Computed values

| formula | symmetry | theory | result | lab value |
|---|---|---|---|---|
| HgCd2Br6 | C222 | an independent-particle absorption spectrum (r2SCAN+rVV10, shifted to HSE06's gap) | optical birefringence at 589 nm 0.044; refractive index at 589 nm 2.04; calculated offset of the absorption edge above E_g 0.03 eV | - |
| K4Lu3SbSe8 | R-3m | r2SCAN+rVV10 | mean atomic volume 27.7 Å3/atom | - |
| Y2Ti3WO12 (yttrium titanium tungsten oxide) | P21/c | DFT (r2SCAN) | static k value 53.8 | - |
| filled skutterudite CaOs4Sb12 | Im-3 | PBEsol, quasi-harmonic to first order | α_L (directional mean, 300 K, PBEsol) 10.1 10⁻⁶/K; mean linear CTE (300–1000 K, PBEsol) 10.5 10⁻⁶/K; Grüneisen γ (PBEsol, 300 K) 1.90; (∂P/∂T)_V at 300 K from PBEsol 3.24 MPa/K | - |
| Li2Mg2HfSe5 (lithium magnesium hafnium selenide) | C2/m | r2SCAN, of the electrons alone | optical index n 2.640; birefringence 0.129 | - |
| Na2ZrSe3 (sodium zirconium selenide) | C2/m | r2SCAN+rVV10 | crystal density 4.40 g/cm3; ΔE vs. competing phases -81 meV atom⁻¹; atomization energy per atom 4.27 eV atom⁻¹ | - |
| K4CdAs2 (potassium cadmium arsenide) | R-3m | hybrid DFT (HSE06) | calculated E_gap 1.28 eV | - |
| GeAsSe | Pnna | r2SCAN+rVV10 | mean atomic volume 25.7 Å3/atom | volume = 24.94 Å³/atom (diffraction) |